Computed values

Calculations on sodium azide (NaN₃) in I4/mcm, tetragonal with HISS+SOC yield a computed lowest direct bandgap of 5.477 eV. Calculations on ZrTe₂S₆ in C2/m, monoclinic with rVV10 yield a computed lowest direct bandgap of 1.080 eV. Calculations on HfTi₂GeO₈ in Cmmm, orthorhombic (using the HfSn₂GeO₈ cell parameters) with optB88-vdW yield a computed lowest direct bandgap of 1.654 eV. With LC-ωPBE, we obtain for Lu₃ScC₂F₄ in Cm, monoclinic a computed lowest direct bandgap of 6.646 eV. As measured, Cd0.4Zn0.6O (alloy, wurtzite, P63mc) has an optical gap of 2.95 eV (direct, electrodeposited polycrystalline film, optical transmission). Calculations on Cd₂Zn₃O₅ in R3m, rhombohedral with r²SCAN yield a computed lowest direct bandgap of 0.207 eV. In the lab, GaSe (hexagonal layered) shows a smallest direct gap of 2.2 eV. With r2SCAN+D3(BJ), we obtain for gallium selenide (GaSe) in C2/m, monoclinic a computed lowest direct bandgap of 1.744 eV. With LDA, we obtain for Ga₄BAs₅ in I4̄, tetragonal a computed lowest direct bandgap of 0.868 eV. With evGW@r2SCAN, we obtain for SrBi₂SnO₆ in R3, rhombohedral (at a pressure of 4 GPa) a computed lowest direct bandgap of 4.393 eV. With r²SCAN, we obtain for Zn₄SeTe₃ in P3m1, trigonal a computed lowest direct bandgap of 1.128 eV. Calculations on CuIn₂AsTe₂ in I4̄m2, tetragonal with M08-SO yield a computed lowest direct bandgap of 1.762 eV. Calculations on Sr₂LaNbO₆ in Fm3̄m, cubic with HSE yield a computed lowest direct bandgap of 4.557 eV. Experimentally, SiO2 (P42/mnm) has an optical gap of 8.75 eV (single crystal, 290 K, optical absorption threshold). With mTASK, we obtain for SiO2 in I41/amd a computed lowest direct bandgap of 9.938 eV. With TASK, we obtain for InAsS3 in Cmc21 a computed lowest direct bandgap of 1.979 eV. With DD-RSH-CAM, we obtain for Y2O2Te in I4/mmm a computed lowest direct bandgap of 3.292 eV. Calculations on ScGaN₂ in P2/m, monoclinic (using the ScAlN₂ cell parameters) with r²SCAN yield a computed lowest direct bandgap of 1.671 eV. With r2SCAN+D3(BJ), we obtain for tellurium disulfide (TeS₂) in R3̄m, rhombohedral (+1.2% uniaxial deformation along [112̄0]) a computed lowest direct bandgap of 0.580 eV. With GGA-PBEsol, we obtain for orthorhombic CsPbBr3 in Pnma (+1.6% uniaxial strain along [010]) a computed lowest direct bandgap of 2.826 eV. With HISS+SOC, we obtain for KTlSSe in I2₁2₁2₁, orthorhombic a computed lowest direct bandgap of 1.862 eV. Calculations on Cs₂RbMg₃H₉ in R3̄m, rhombohedral (-3% [112̄0] uniaxial strain, lateral dimensions fixed) with HSE yield a computed lowest direct bandgap of 4.536 eV, a strain energy of 2.421 meV/atom and a σ (uniaxial, tension positive) of -1.649 GPa. With AM05, we obtain for CsRbY₂O₄ in P6̄m2, hexagonal (using the CsRbLa₂O₄ cell parameters) a computed lowest direct bandgap of 3.057 eV. Calculations on Cd₃In₃P₃Se₂S in Cm, monoclinic (at a pressure of 1.5 GPa) with DD-r2SCANH yield a computed lowest direct bandgap of 1.802 eV. Calculations on Ge₂LaNbO₆ in R3, rhombohedral with GGA-PBEsol yield a computed lowest direct bandgap of 2.424 eV. With HSE, we obtain for BeHgZnS₃ in P3m1, trigonal a computed lowest direct bandgap of 1.839 eV. With MS1, we obtain for Ga₂AlBP₄ in Amm2, orthorhombic a computed lowest direct bandgap of 1.542 eV.